First-principles data

HSE06 predicts that the (101) surface of Ag2HgI4 in I-42m (22.6 Å film) has a calculated smallest direct gap of 2.498 eV. Experimentally, Ag2HgI4 (I-4) has a band gap of 2.45 eV (nanostructure, diffuse reflectance). PBEsol gives LiBC(11-20) in No. 194 (6.9 Å thick film) a calculated smallest direct gap of 1.138 eV. sX-LDA predicts that ZrPt2S2Se4 in No. 8 has a calculated smallest direct gap of 1.129 eV. HISS gives BaAlSnH(11-20) in No. 156 (6.9 Å thick film) a calculated smallest direct gap of 0.891 eV. HSE03 gives a (110)-cut slab of PbZrF6 (thickness: approx. 9 Å) a calculated smallest direct gap of 6.561 eV. HSE12s gives Ca3N2(100) in No. 12 (4.9 Å thick film) a calculated smallest direct gap of 0.836 eV. Measurements on bulk Ca3N2 (α, anti-bixbyite, Ia-3) find a band gap of 1.55 eV. HSE06 gives the (11-20) surface of MgZn4S4Te in R3m (5.9 Å film) a calculated smallest direct gap of 3.085 eV. HSE06 predicts that MgZrN2 in No. 62 has a calculated smallest direct gap of 2.509 eV.